First-principles data

Calculations on BiSe (Fm-3m) with DFT (PBE) yield an atomic volume of 29.2 Å³ per atom. In the lab, it shows a volume of 26.87 Å³/atom (diffraction).
With DFT (PBEsol), we obtain for O4SiSn (Pc, #7) ((001) biaxial strain, ε = -1%) an electron effective mass m* of 0.58 mₑ.
Calculations on BiKSe6Ti2 (P4/mmm, #123) with MACE-MPA-0 (machine-learned potential) yield an E_f of -0.75 eV per atom.
Calculations on Cd5HgS6 (Cm, #8) ((001) biaxial strain, ε = +1%) with DFT (PBEsol) yield a maximum first-shell Cd–neighbour separation r_max of 2.539 angstrom and an out-of-plane strain ε⊥ for the (001) orientation of -0.924 %.
Calculations on SbSeTh (P4/nmm, #129) with DFT (PBEsol) yield a bulk modulus B of 88 GPa.
Calculations on Al2GaN4Sc (Pm, #6) with revTPSS (remark: doubtful: it includes the strain energy of another functional's geometry) yield an E_f of -1.20 eV per atom.
Calculations on BaO6SrZr2 (Amm2, #38) (biaxially strained by +2% in the (001) plane, cell otherwise fixed) with DFT (PBEsol) (remark: doubtful) yield a mh* (harmonic average over directions) of 1.332 mₑ.
With DFT (PBEsol), we obtain for SrCaCd4Sb4 (P-3m1) (-0.5% biaxial strain in the (0001) plane) an atomic volume of 28.6 Å³ per atom.